Simulation summary

When YNi5 (space group P6/mmm) is calculated with DFT-LDA (remark: doubtful), the volume is 12.6 Å³ per atom. Experiment gives it a volume of 13.58 Å³/atom (diffraction).